{"formula": "orthorhombic perovskite BaTiO3", "case": "ε_[010] = -1.5%, uniaxial", "xc": "GGA-PBE", "atomic volume [Å³/atom]": 13.3, "measured": "unstrained BaTiO3 (Amm2): volume 12.87 Å³/atom (diffraction)"}
{"formula": "sinoite (Si2N2O)", "xc": "MACE-MPA-0+D3(BJ) (machine-learned potential)", "atomic volume [Å³/atom]": 11.9, "measured": "volume 11.70 Å³/atom (diffraction)"}
{"formula": "Pb6Se3TeS2", "sg": "P2, no. 3", "xc": "GGA-PBEsol", "remark": "doubtful: the gap is so narrow that the bands may be crossed or inverted", "calculated lowest direct bandgap [eV]": 0.060}
{"formula": "Lu2AgTl", "sg": "Fm-3m, no. 225", "xc": "r²SCAN", "atomic volume [Å³/atom]": 23.8}
{"formula": "RuNiGaAl", "sg": "P4mm, no. 99", "case": "-2% biaxial strain parallel to (001)", "xc": "LDA", "atomic volume [Å³/atom]": 12.0}
{"formula": "ZnMn2Se4", "sg": "Fd-3m, no. 227", "case": "ε_[001] = +1%, uniaxial", "xc": "PW91", "density of states within about 0.4 eV of the Fermi energy [states/eV per atom]": 0.412, "spin polarisation near the Fermi level [%]": 61.50, "largest local magnetic moment (spin contribution) [μ_B]": 3.762}
{"formula": "SnMoO5", "sg": "P2_1/m, no. 11", "case": "+1.6% biaxial strain parallel to (001)", "xc": "rev-vdW-DF2", "lattice parameter a [Å]": 6.638, "b [Å]": 3.943, "lattice parameter c [Å]": 6.892, "density [g cm⁻³]": 5.429, "mean nearest-neighbour distance [Å]": 1.889, "shortest Mo nearest-neighbour distance [Å]": 1.690}
{"formula": "Ni3SO6", "sg": "R3, no. 146", "case": "+1.5% biaxial strain parallel to (0001)", "xc": "HSE", "remark": "not the ground state", "magnetic moment per atom [μB/atom]": 0.60}
{"formula": "ordered Ba0.5Sr0.5TiO3", "sg": "Cm, no. 8", "case": "+1% biaxial strain parallel to (001)", "xc": "GGA-PBEsol", "longest Sr–neighbour distance in the first coordination sphere [Å]": 2.991, "strain perpendicular to the (001) plane [%]": -0.974}
{"formula": "KYHf2O6", "sg": "Fm-3m, no. 225", "xc": "GGA-PBE", "remark": "doubtful", "directional harmonic mean hole mass ⟨1/m_h*⟩⁻¹ [mₑ]": 1.327}
{"formula": "Zr5CN4", "sg": "R-3m", "xc": "PET-OMAD-S (machine-learned potential)", "atomic volume [Å³/atom]": 12.0}
{"formula": "FeNiSi4", "sg": "R-3m", "xc": "MACE-MPA-0 (machine-learned potential)", "lowest optical-branch frequency at the BZ center (negative for an imaginary mode) [cm^-1]": 77.72}
{"formula": "TiC2O6", "sg": "C222, no. 21", "xc": "GGA-PBEsol", "calculated E_g [eV]": 2.75}
{"formula": "MoSTe", "sg": "R3m, no. 160", "case": "under 2 GPa pressure", "xc": "PBE+D3(BJ)", "lowest optical-branch frequency at the BZ center (negative for an imaginary mode) [cm^-1]": 163.6}
{"formula": "Fe3Ge", "sg": "Pm-3m, no. 221", "xc": "BLYP", "magnetic moment per atom [μB/atom]": 1.59, "measured": "saturation moment per atom 1.65 μB (cubic L1_2 (ε1), 0 K)"}
{"formula": "LuGaSn", "sg": "Imma", "xc": "MACE-MPA-0 (machine-learned potential)", "enthalpy of formation [eV atom⁻¹]": -0.32}
{"formula": "Cs3V3C2O12", "sg": "P-62m, no. 189", "xc": "PBE+U", "atomic volume [Å³/atom]": 14.2}
{"formula": "Cs2MnTe2", "sg": "Ibam", "xc": "r2SCANh", "magnetic moment per atom [μB/atom]": 1.00}
{"formula": "TiS2", "case": "2D sheet", "xc": "GGA-PBEsol", "remark": "doubtful", "lowest optical-branch frequency at the BZ center (negative for an imaginary mode) [cm^-1]": 180.8}
{"formula": "Tm4MnS7", "sg": "Cm, no. 8", "xc": "GGA-PBE", "lattice parameter a [Å]": 12.40, "b [Å]": 3.752, "lattice parameter c [Å]": 11.35, "angle β between the conventional lattice vectors a and c [°]": 104.8}
{"formula": "ordered SnSSe0.5Te0.5", "sg": "P3m1, no. 156", "xc": "PBE+D3", "calculated E_g [eV]": 0.00}
{"formula": "Ba3HfSn2O9", "sg": "P4/mmm", "xc": "GGA-PBE", "remark": "doubtful: it includes the strain energy of another functional's geometry", "enthalpy of formation [eV atom⁻¹]": -2.52}
{"formula": "Mn3CuAu2Sn2", "sg": "Amm2, no. 38", "case": "under uniaxial strain of +2% in the [100] direction, other dimensions fixed", "xc": "vdW-DF-C09", "density of states within about 0.2 eV of the Fermi energy [states/eV per atom]": 0.744, "spin polarisation near the Fermi level [%]": -33.23, "largest local magnetic moment (spin contribution) [μ_B]": 3.263, "E_strain [meV atom⁻¹]": 3.795, "uniaxial stress (+ tensile, − compressive) [GPa]": 3.102}
{"formula": "NaCl-type SnP", "xc": "LDA", "bulk modulus K [GPa]": 86}